Computed values

Compound  Space group  Case  Functional  Remark  Mean atomic volume [Å3/atom]  observed
SnAu2SbBi2  #8  -  DFT-HSE06  doubtful: it relaxed to a cell whose proportions differ from the given one's by over 8%  27.8  -
TiCu2Al  P63/mmc  +1.5% biaxial strain in the (0001) plane  EAM (force field)  -  15.8  unstrained TiCu2Al (Fm-3m): volume = 13.66 Å³/atom (diffraction)
Pd5PbAs (palladium lead arsenide)  #123  -1.6% biaxial strain in the (001) plane  PET-MAD-S 1.6 (machine-learned potential)  -  16.5  -
Hf6AlGaN (hafnium aluminum gallium nitride)  #156  -  HISS  -  18.4  -
In2Ga3Al3As8 (indium gallium aluminum arsenide)  #156  -1.6% biaxial strain in the (10-10) plane  DFT-r2SCAN  -  23.7  -
Zr2Ta2NbNi  C2/m  -  DFT-PBEsol  -  18.2  -
intermetallic Sc4ZrAg  #123  +1.6% biaxial strain in the (001) plane  DFT-HSE06  -  23.9  -
C12H14Ru  #19  -  HSE06+D3(BJ)  -  8.5  volume = 8.68 Å³/atom (100 K, diffraction)
PtCu3  Pm-3m  +1.5% uniaxial strain along [110]  MACE-MPA-0 (machine-learned potential)  -  13.0  -
In2MgSe2Te2  #5  -1.2% biaxial strain in the (001) plane  DFT-PBEsol  -  30.9  -
AISe (AgInSe2)  #166  -  DFT (LDA)  -  21.6  AgInSe2 (I-42d): volume = 27.27 Å³/atom (diffraction)
intermetallic Zr2AuGa3  #166  +1.2% biaxial strain in the (11-20) plane  DFT-r2SCAN  -  17.7  -
CdH12TeO9  #146  -  DFT-HSE06  -  9.8  -
HfO3 (hafnium oxide)  #63  -  r2SCAN+D3(BJ)  -  11.5  -
LaYFe2CSi2  Cm  -  DFT-PBEsol  -  16.0  -
matlockite-type bismuthyl iodide  -  -  HSE06+D3(BJ)  -  23.2  volume = 24.34 Å³/atom (295 K, diffraction)
SnGe4SiN8  #6  -  MACE-MPA-0+D3(BJ) (machine-learned potential)  -  12.8  -
beryllium silicon nitride (BeSiN2)  #29  -  DFT-r2SCAN  -  8.6  BeSiN2 (Pna21): volume = 8.36 Å³/atom (diffraction)
Co6HfZr2Si6 (cobalt hafnium zirconium silicide)  #12  -  CHGNet 0.3.0 (machine-learned potential)  -  13.5  -
intermetallic Ta2Ir  #139  -  WC  -  16.6  -
C2H6N10S2  #2  -1% biaxial strain in the (001) plane  r2SCAN+D3(BJ)  -  10.3  -
Al4NSb3  #8  -  SevenNet-l3i5 (machine-learned potential)  -  25.9  -
Au2MgSiS2Se2  #5  -  MS0  -  24.5  -
La2C2N4O  C2/c  -  DFT-r2SCAN  -  13.9  volume = 13.86 Å³/atom (diffraction)